{"formula": "V2CGe", "sg": "P63/mmc", "case": "(11-20) surface, 4.5 Å film", "xc": "HSE06 hybrid DFT", "calculated band gap [eV]": 0.00, "measured": "bulk V2CGe (MAX phase, P63/mmc): band gap 0 eV (a metal, no gap)"}
{"formula": "BiAs3Se6 (010) surface", "sg": "P2_1/m", "case": "5.7 Å film", "xc": "GGA-PBEsol", "conduction band minimum below the vacuum level [eV]": 4.72}
{"formula": "Al3As2Sb", "sg": "P6_3mc", "case": "neutral V_Al (next to 4 As), 48-atom cell", "xc": "GGA-PBEsol", "remark": "doubtful: the moment doesn't fit the electron count, so bands are partly filled on this k-mesh", "total spin moment per cell [Bohr magnetons]": 0.778, "largest on-site spin moment [Bohr magnetons]": 0.155}
{"formula": "TiNi2Al3", "sg": "P4/mmm", "xc": "GGA-PBEsol", "density of states N(E) averaged over approximately E_F ± 0.4 eV [states/eV per atom]": 0.565}
{"formula": "AlGa", "sg": "R-3m", "case": "neutral H_i, under -1.5% of biaxial strain in the (0001) plane ({111} on the underlying cubic axes), 32-atom cell", "xc": "MS-PBEl", "density of states N(E) averaged over approximately E_F ± 0.4 eV [states/eV per atom]": 0.378}
{"formula": "V2SiO5", "sg": "I4_1/amd", "case": "Zr_V, 1 in 8", "xc": "r2SCAN meta-GGA", "total spin moment per cell [Bohr magnetons]": 15, "largest on-site spin moment [Bohr magnetons]": 1.819}
{"formula": "BaAg2Zn2", "sg": "I4/mmm", "case": "Ga_Zn, 1 in 10", "xc": "r2SCAN meta-GGA", "density of states N(E) averaged over approximately E_F ± 0.4 eV [states/eV per atom]": 0.481}
{"formula": "Cs2MnBr6", "sg": "Fm-3m", "case": "(110) surface, 11.2 Å film", "xc": "BLYP", "magnetic moment per atom [μB/atom]": 0.33}
{"formula": "Zn3STe2", "sg": "P6_3mc", "case": "neutral H_i, 36-atom cell", "xc": "Hartree-Fock", "total spin moment per cell [Bohr magnetons]": 1, "largest on-site spin moment [Bohr magnetons]": 0.166}
{"formula": "MgBeSnPbAs4", "sg": "I-4", "xc": "PET-MAD-S 1.6 (machine-learned potential)", "average volume per atom [A^3/atom]": 25.5}
{"formula": "MgHg2Te3", "sg": "Imm2", "case": "Ga_Mg, 1 in 5", "xc": "DFT-LDA", "remark": "doubtful: it includes the strain energy of another functional's geometry", "substitutional energy [eV]": 1.43}
{"formula": "Cu2HgSnS4", "sg": "I-42m", "case": "Co substituting for Hg, 1 in 4", "xc": "GGA-PBEsol", "remark": "doubtful: the moment doesn't fit the electron count, so bands are partly filled on this k-mesh", "total spin moment per cell [Bohr magnetons]": 2.852, "largest on-site spin moment [Bohr magnetons]": 1.914}
{"formula": "DyAgPb", "sg": "P6_3mc", "xc": "GGA-PBEsol", "average volume per atom [A^3/atom]": 24.4}
{"formula": "Hf2ZrTiO8", "sg": "P-42m", "case": "neutral Hf vacancy, 24-atom cell, from the pure elements", "xc": "GGA-PBEsol", "formation energy [eV]": 16.75}
{"formula": "NiFe", "sg": "P2/m", "xc": "GGA-PBEsol", "magnetic moment per atom [μB/atom]": 1.57, "measured": "Fe0.5Ni0.5 (alloy, Fm-3m): saturation moment per atom 1.65 μB (magnetisation)"}
{"formula": "Au6CuIn2", "sg": "P4_2/mnm", "xc": "GGA-PBEsol", "remark": "without LO-TO splitting", "highest Γ-point phonon frequency [cm-1]": 154}
{"formula": "Hf4MoPd", "sg": "P4/mmm", "case": "Y_Hf (next to 9 Hf, 1 Mo and 4 Pd), 1 in 16", "xc": "r²SCAN+SOC", "density of states N(E) averaged over approximately E_F ± 0.4 eV [states/eV per atom]": 1.156}
{"formula": "CoNiAl3", "sg": "Imm2", "case": "(010) surface, 3.6 Å film", "xc": "GGA-PBEsol", "density of states N(E) averaged over approximately E_F ± 0.2 eV [states/eV per atom]": 0.740, "spin polarization near the Fermi level [%]": -1.19, "largest on-site spin moment [Bohr magnetons]": 0.933}
{"formula": "Zr6Zn5In", "sg": "Immm", "xc": "GGA-PBEsol", "bulk modulus [GPa]": 111}
{"formula": "RbKPb2I6", "sg": "R3", "case": "Se_I (site 1 of 2), 1 in 18", "xc": "r2SCAN meta-GGA", "remark": "doubtful: the moment doesn't fit the electron count, so bands are partly filled on this k-mesh", "total spin moment per cell [Bohr magnetons]": 0.778, "largest on-site spin moment [Bohr magnetons]": 0.363}
{"formula": "Rh5Zn4Si (110) surface", "sg": "P4/mmm", "case": "6.2 Å film", "xc": "HSE06 hybrid DFT", "electron work function [eV]": 4.84}
{"formula": "Co2FeSi", "sg": "Fm-3m", "xc": "LDA (VWN)", "density of states N(E) averaged over approximately E_F ± 0.4 eV [states/eV per atom]": 1.228, "largest on-site spin moment [Bohr magnetons]": 2.619, "measured": "ordered moment 2.6 μB (L2_1 full Heusler, for Fe, 300 K, XMCD at L2)"}
{"formula": "chalcopyrite-type ZnSnSb2", "case": "substitutional vanadium on the Sn site, 25% V", "xc": "r2SCAN meta-GGA", "unit-cell parameter a [Å]": 6.256, "c lattice constant [Å]": 12.58, "mean dopant–neighbour distance over the 4 closest atoms [Å]": 2.679, "relative variation of the volume per atom [%]": -2.419}
{"formula": "Ti2VMo5", "sg": "I4/mmm", "case": "neutral Ti_Mo (next to 8 Mo), 32-atom cell, from the pure elements", "xc": "PET-OMat-S (machine-learned potential)", "formation energy [eV]": 0.21}
{"formula": "Li4Si2TeSe4S", "sg": "Cm", "xc": "AK13", "remark": "doubtful", "CBM effective mass [m_e]": 0.88}
{"formula": "Pd2B", "sg": "Pnnm", "case": "C_B, 1 in 8", "xc": "PET-MAD-S 1.6 (machine-learned potential)", "substitutional energy [eV]": 1.98}
{"formula": "Ta4NbMo5", "sg": "P4/mmm", "case": "(101) surface, 9.4 Å film", "xc": "r2SCAN meta-GGA", "surface formation energy [J m-2]": 3.36}
{"formula": "BiSb7O4S8", "sg": "I4mm", "xc": "r²SCAN+D3(BJ)", "remark": "doubtful: the gap is so narrow that the bands may be inverted", "CBM effective mass [m_e]": 0.24}
{"formula": "BaPtSnGe2", "sg": "I4mm", "case": "Ag_Pt, 1 in 5", "xc": "GGA-PBEsol", "substitutional energy [eV]": 1.37}
{"formula": "Ba2Y2Ge2O", "sg": "I4/mmm", "case": "(100) surface, 4.6 Å film", "xc": "SevenNet-0 (machine-learned potential)", "surface formation energy [J m-2]": 0.54}
{"formula": "NaHS (11-20) surface", "sg": "R3m", "case": "11.1 Å film", "xc": "r²SCAN+D4", "conduction band minimum below the vacuum level [eV]": 1.79}
{"formula": "Sr3BeN2O", "sg": "P4/mmm", "xc": "RS-DDH", "calculated largest gap near E_F [eV]": 2.523, "calculated electronic gap between occupied and empty levels [eV]": 2.523}